{"formula": "Ag16Zn8GeSi7Se32", "sg": "I-4, no. 82", "xc": "r2SCANh", "calculated energy gap [eV]": 1.9}
{"formula": "LiPa3O8", "sg": "C2", "xc": "r2SCAN meta-GGA", "heat of formation [eV/atom]": -3.7}
{"formula": "InSiTe3", "sg": "P-31m, no. 162", "xc": "HSE06+D3", "volume per atom [Å3/atom]": 29}
{"formula": "crednerite CuMnO2", "xc": "r2SCAN+U", "highest magnetic moment on any atom [Bohr magnetons]": 3.39, "saturation magnetisation μ_0M_s [T]": 0.00, "energy gain of the FM state over the most stable alternative spin configuration [meV per magnetic atom]": -26, "measured": "ordered moment 3.03 μB (for Mn, 4 K, neutron powder diffraction)"}
{"formula": "Ta3Al2C", "sg": "P4_132, no. 213", "xc": "DFT (PBEsol)", "bulk modulus [GPa]": 219}
{"formula": "CaNi2Zn3", "sg": "P6/mmm, no. 191", "xc": "r2SCAN+rVV10", "heat of formation [eV/atom]": -0.3}
{"formula": "Sr4Sn11IrO16", "sg": "P1", "xc": "r2SCAN meta-GGA", "mass per unit volume [g/cm3]": 5.95, "energy relative to competing phases [meV/atom]": 216, "atomisation energy per atom [eV/atom]": 4.70}
{"formula": "SiP2O7", "sg": "P63/m", "xc": "r2SCAN meta-GGA", "volume per atom [Å3/atom]": 12, "measured": "SiP2O7 (P21/c): volume 10.88 Å³/atom (diffraction)"}
{"formula": "Ni3ZnSi2(001) surface", "sg": "P1, no. 1", "xc": "RPBE", "hydrogen adsorption energy calculated with the RPBE functional [eV]": -0.14, "oxygen adsorption energy calculated with the RPBE functional [eV]": 0.08, "ΔE_H* − ΔE_O* (RPBE) [eV]": -0.21}
{"formula": "chalcopyrite BeGeP2", "xc": "the study of doping limits (r2SCAN, against HSE06's band edges)", "EC − EF at the n-type doping limit [eV]": -0.196, "p-type pinning energy relative to the VBM [eV]": -0.16}
{"formula": "L11 PdAg", "sg": "R-3m, no. 166", "case": "face: (0 1 2), rich: Ag", "xc": "r2SCAN meta-GGA", "E_surf of the energetically preferred (012) termination in the Ag-rich limit [J m-2]": 1.04, "WF of the (012) termination with the lowest surface energy at the Ag-rich chemical potential limit [eV]": 4.48}
{"formula": "Rb2Se2S", "sg": "Cmc21", "case": "(112) surface", "xc": "r2SCAN+rVV10", "surface energy [J m-2]": 0.3}
{"formula": "Ba5Nb2O10", "sg": "Cmc2_1, no. 36", "xc": "r2SCAN meta-GGA", "mass per unit volume [g/cm3]": 5.88, "atomisation energy per atom [eV/atom]": 6.12}
{"formula": "K2CdO2", "sg": "Pbcn, no. 60", "xc": "r2SCAN meta-GGA", "mass per unit volume [g/cm3]": 3.88, "energy relative to competing phases [meV/atom]": -22, "atomisation energy per atom [eV/atom]": 2.99}
{"formula": "K2LiAlP2", "sg": "Ibam, no. 72", "xc": "r2SCAN+rVV10", "mass per unit volume [g/cm3]": 2.13, "energy relative to competing phases [meV/atom]": -81, "atomisation energy per atom [eV/atom]": 3.18}
{"formula": "hexagonal InGaO3", "xc": "DD-r2SCANH with spin-orbit coupling", "DD-r2SCANH minimum direct gap minus fundamental gap [eV]": 0.22}
{"formula": "AgAlO2", "sg": "P63/mmc", "xc": "evGW0 from r2SCAN", "smallest direct gap from eigenvalue self-consistent GW0 [eV]": 4.28}
{"formula": "Sc2O", "sg": "I4_1/amd, no. 141", "xc": "r2SCAN meta-GGA", "shear modulus μ [GPa]": 74, "elastic modulus (E) [GPa]": 185}
{"formula": "CuHg2BS4", "sg": "I-4, no. 82", "xc": "r2SCAN meta-GGA", "calculated energy gap [eV]": 0.4}
{"formula": "As2Te2S", "sg": "C2/m, no. 12", "xc": "DD-RSH-CAM with spin-orbit coupling", "calculated energy gap [eV]": 0.8}
{"formula": "LaN", "sg": "I4mm", "case": "(110) surface", "xc": "r2SCAN meta-GGA", "ionization energy [eV]": 2.8}
{"formula": "Nb3Te", "sg": "Pm-3n, no. 223", "case": "hydrogen at an interstitial site", "xc": "r2SCAN meta-GGA", "binding energy Eb of one inserted H atom [eV]": -0.16, "excess volume of the cell with one added H atom over the pristine cell [Å³]": 4.0, "change in total magnetization of the cell upon insertion of one H atom [Bohr magnetons]": 0.00}
{"formula": "Mg2VO3", "sg": "I4/mmm, no. 139", "case": "ion: Li, by: interstitial, directions: 1", "xc": "HSE06 (on a learned potential's structures, which DFT didn't relax again where its forces were small, with any size correction from that potential's own relaxations, and in HSE06's lattice)", "HSE06-calculated migration energy Em of Li_i along the easiest route [eV]": 1.316}
{"formula": "Cd3Te2S", "sg": "P3m1, no. 156", "case": "chromium dopant on a cadmium site", "xc": "r2SCAN+rVV10, against HSE06's band edges", "donor level below the CBM [eV]": 0.52, "deepest defect level measured from the nearest band edge [eV]": 0.48}
{"formula": "V4GaSnC2", "sg": "Pmmn, no. 59", "xc": "r2SCAN meta-GGA", "heat of formation [eV/atom]": -0.5}
{"formula": "Zr2GeTe", "sg": "P63/mmc", "xc": "r2SCAN+rVV10", "shear modulus μ [GPa]": 59, "elastic modulus (E) [GPa]": 149}
{"formula": "TiCuGe", "sg": "Pnma", "xc": "r2SCAN meta-GGA", "heat of formation [eV/atom]": -0.5}
{"formula": "Ti2Nb2SiC3", "sg": "P6_3/mmc, no. 194", "xc": "r2SCAN meta-GGA", "heat of formation [eV/atom]": -0.8}
{"formula": "HfTi4N4", "sg": "I4/m", "xc": "r2SCAN meta-GGA", "elongation of the equilibrium crystal habit": 1, "flatness of the crystal's equilibrium form": 1.02, "largest {hkl} Wulff area fraction [%]": 66, "average surface energy γ_avg of the Wulff particle [J m-2]": 1.605, "formation energy of a 5-nanometer particle [eV/atom]": -1.601, "sphericity of the equilibrium crystal shape": 0.81}
{"formula": "GdMgPd", "sg": "P-62m, no. 189", "case": "face: (0 0 1)", "xc": "r2SCAN meta-GGA", "surface energy of the most stable (001) termination [J m-2]": 1.03}
{"formula": "CaLaFeTiO6", "sg": "P2_1, no. 4", "xc": "r2SCAN meta-GGA", "highest magnetic moment on any atom [Bohr magnetons]": 3.79, "saturation magnetisation μ_0M_s [T]": 0.00, "energy gain of the FM state over the most stable alternative spin configuration [meV per magnetic atom]": -234}
{"formula": "Ba2Ag7(0001) surface", "sg": "R-3m, no. 166", "xc": "RPBE", "remark": "relaxed again to a volume 9% larger than its try's", "RPBE adsorption energy of CO [eV]": -0.40, "carbon adsorption energy calculated with the RPBE functional [eV]": 3.83, "RPBE ΔΔE_ads (C − CO) [eV]": 4.24}